Simulation summary

Compound & Space group & Case & Method & Remark & Result & lab value \\
\hline
Y3CrO6 & R-3 & - & r2SCAN meta-GGA & - & volume 13.4 Å³ per atom & - \\
Ca3Pd2Zn9 & Immm & - & r2SCAN meta-GGA & - & phonon-limited resistivity at 300 K along the best direction 17.29 μΩ cm & - \\
lanthanum molybdenum oxide LaMoO$_{3}$ & Pnma & temperature: 300 & r2SCAN+U & without scattering by spins & lattice thermal conductivity in its best direction at 300 K by the Boltzmann equation in r2SCAN+U 5.40 W/(m K); mean lattice thermal conductivity with one isotope of each element at 300 K by the Boltzmann equation in r2SCAN+U 5.28 W/(m K); lattice thermal conductivity along a at 300 K by the Boltzmann equation in r2SCAN+U 5.29 W/(m K); lattice thermal conductivity along b at 300 K by the Boltzmann equation in r2SCAN+U 5.01 W/(m K); lattice thermal conductivity along c at 300 K by the Boltzmann equation in r2SCAN+U 5.40 W/(m K) & - \\
barium pentatitanate & P2$_{1}$/c & - & r2SCANh & - & volume 11.8 Å³ per atom & volume = 11.77 Å³/atom (diffraction) \\
Th2Hg3Sn3 & Pmmm & - & the Boltzmann equation for a metal (r2SCAN, scaled by Ziman's formula, with PBEsol's spin-orbit correction) & - & phonon-limited resistivity at 77 K by Ziman's formula in r2SCAN, with any correction for spin-orbit coupling 8.03 μΩ cm & - \\
hafnium zirconium carbide HfZr$_{4}$C$_{4}$ & I4/m & - & r2SCAN meta-GGA & - & density 7.54 g/cm³; energy above competing phases 37 meV/atom; cohesive energy 7.56 eV/atom; states at Fermi level 0.24 per eV per atom & - \\
Cu$_{2}$ZnSiSe$_{2}$S$_{2}$ & C2 & - & HSE06 hybrid DFT & - & theoretical band gap 2.05 eV & - \\
SbAsTe3 & C2/m & - & r2SCAN+rVV10 & - & static dielectric constant 99.6 & - \\
barium zinc oxide BaZn$_{2}$O$_{3}$ & Immm & - & Boltzmann equation in r2SCAN & - & share of the lattice thermal conductivity that is tunnelling between modes at 300 K by the Boltzmann equation in r2SCAN 9.83 %; ratio of the best direction's lattice thermal conductivity to the worst's at 300 K by the Boltzmann equation in r2SCAN 1.10; lattice thermal conductivity in its worst direction at 300 K by the Boltzmann equation in r2SCAN 3.94 W/(m K); mean width of the phonons, as a share of their frequency, at 300 K by the Boltzmann equation in r2SCAN 4.79 %; mean lattice thermal conductivity in r2SCAN at 300 K 4.09 W/(m K) & - \\
intermetallic YTi$_{2}$Fe$_{9}$ & P4/mbm & - & r2SCAN meta-GGA & - & largest atomic moment 2.74 μB; magnetisation 1.27 T; size of the spin polarisation at Fermi level 38 % & - \\
CeMgSbN & P4/nmm & - & the Bethe-Salpeter equation for an X-ray absorption spectrum (on r2SCAN's bands) & - & cross-section at the first peak of the N K edge by the Bethe-Salpeter equation 2.46 Mb & - \\
LiSi$_{2}$N$_{3}$ & Cmc2$_{1}$ & - & G0W0 from r2SCAN & - & theoretical least direct gap by G0W0, before the exciton 7.89 eV & - \\
Na$_{5}$P$_{3}$O$_{10}$·6H$_{2}$O & P$\bar{1}$ & - & HSE06 hybrid DFT & - & theoretical band gap 6.45 eV & - \\
tungstenite (tungsten(IV) sulfide) & P6$_{3}$/mmc & carriers: both & a model fitted to full electron-phonon transport (PBEsol, on bands fitted to HSE06's) & - & best power factor with holes, as a mean over directions, by a model fitted to full matrix elements 37 μW/(cm K²) & - \\
Sc2RhIn & P4/mmm & - & r2SCAN+rVV10 & - & shear modulus 39 GPa; Young's modulus 102 GPa & - \\
α-anhydrous beryllium sulfate & - & - & r2SCAN+rVV10 & - & volume 11.3 Å³ per atom & volume = 11.59 Å³/atom (diffraction) \\